Ca$_{2}$NbO$_{6}$Y [Cc, #9] by TPSS -> theoretical lowest direct band-gap energy E$_{dir}$ 3.620 eV
O$_{3}$W [P4/nmm, #129], +0.75% uniaxial strain along [001] by HSE06@PBE -> theoretical lowest direct band-gap energy E$_{dir}$ 2.212 eV [observed: unstrained O3W (P21/c): smallest direct gap = 3.5 eV (direct optical gap, photoelectrochemical)]
3R-MoSSe [R3m, #160], -1% uniaxial strain along [11-20] by GFN1-xTB (tight binding) -> theoretical lowest direct band-gap energy E$_{dir}$ 1.355 eV
K2S3 [Cmc21], -1.5% biaxial strain in the (001) plane by r2SCAN+D3(BJ)-ATM -> theoretical lowest direct band-gap energy E$_{dir}$ 1.631 eV
Ag$_{2}$AsBiK$_{4}$ [Amm2, #38], +1.5% biaxial strain in the (001) plane by HSE06@PBE -> theoretical lowest direct band-gap energy E$_{dir}$ 1.757 eV
Pb2HfTiO6 [I4/m] by DFT (r2SCAN) -> theoretical lowest direct band-gap energy E$_{dir}$ 2.743 eV
Na$_{2}$NbO$_{6}$Ta [Pmm2, #25] by DFT-PBE -> theoretical lowest direct band-gap energy E$_{dir}$ 2.159 eV
MoO$_{12}$W$_{3}$ [P4, #75], -2% biaxial strain in the (001) plane by HSE06@PBE -> theoretical lowest direct band-gap energy E$_{dir}$ 2.572 eV
HfO$_{6}$Pb$_{2}$Zr [Pmm2, #25], on the lattice of Pb2ZrTiO6 by DFT (r2SCAN) -> theoretical lowest direct band-gap energy E$_{dir}$ 3.183 eV
AlGaSb$_{2}$ [P3m1, #156] by DFT-PBEsol (remark: doubtful: the gap is so narrow that the bands may be crossed or inverted) -> theoretical lowest direct band-gap energy E$_{dir}$ 0.025 eV
O$_{5}$Ta$_{2}$ [Cmmm, #65] by HSE06@PBE -> theoretical lowest direct band-gap energy E$_{dir}$ 4.535 eV [observed: O5Ta2 (Amm2): band gap = 4.0 eV (powder, diffuse reflectance)]
InTe, sheet by HSE06@PBE -> theoretical lowest direct band-gap energy E$_{dir}$ 1.992 eV
Na4PbO4 [P-1], on the lattice of Na4SnO4 by DFT-PBEsol -> theoretical lowest direct band-gap energy E$_{dir}$ 1.377 eV
2H-SiC [P63mc] by GW (G0W0@PBE) -> theoretical lowest direct band-gap energy E$_{dir}$ 4.957 eV [observed: SiC (cubic, F-43m): smallest direct gap = 6.0 eV (300 K)]
body-centered tetragonal OZn by revPBE -> theoretical lowest direct band-gap energy E$_{dir}$ 1.102 eV [observed: OZn (P63mc): band gap = 3.4 eV (298 K)]
RuS$_{2}$ [Pnnm, #58] by PBE0@PBE -> theoretical lowest direct band-gap energy E$_{dir}$ 2.795 eV [observed: RuS2 (Pa-3): smallest direct gap = 1.85 eV]
CHgK$_{4}$S [R3m, #160], +2% biaxial strain in the (0001) plane, other dimensions held by hybrid DFT (HSE06) -> theoretical lowest direct band-gap energy E$_{dir}$ 0.925 eV
Cd$_{3}$SSe$_{2}$ [R3, #146] by HSE06@PBE -> theoretical lowest direct band-gap energy E$_{dir}$ 1.508 eV
CdO$_{6}$Se$_{2}$Tl$_{2}$ [R$\bar{3}$m, #166] by revTPSS -> theoretical lowest direct band-gap energy E$_{dir}$ 3.108 eV
Ga$_{2}$SeTe [P6$_{3}$mc, #186], +3% biaxial strain in the (0001) plane by r2SCAN+rVV10 -> theoretical lowest direct band-gap energy E$_{dir}$ 0.578 eV [observed: GaTe0.5Se0.5 (alloy, monoclinic, C2/m): band gap = 1.8 eV (nanostructure, photoluminescence)]
Al$_{3}$AsP$_{2}$ [P3m1, #156], -1% uniaxial strain along [0001] by DFT-PBEsol -> theoretical lowest direct band-gap energy E$_{dir}$ 2.317 eV
Be$_{5}$Cd$_{3}$Hg$_{3}$S$_{12}$Zn [P31m, #157], -3% biaxial strain in the (0001) plane by HSE06@PBE -> theoretical lowest direct band-gap energy E$_{dir}$ 1.510 eV
KAlMo2O8 [P-3m1], at 4.5 GPa by DFT-PBEsol -> theoretical lowest direct band-gap energy E$_{dir}$ 3.943 eV
HfSn3O8 [R-3m] by hybrid DFT (HSE06) -> theoretical lowest direct band-gap energy E$_{dir}$ 3.371 eV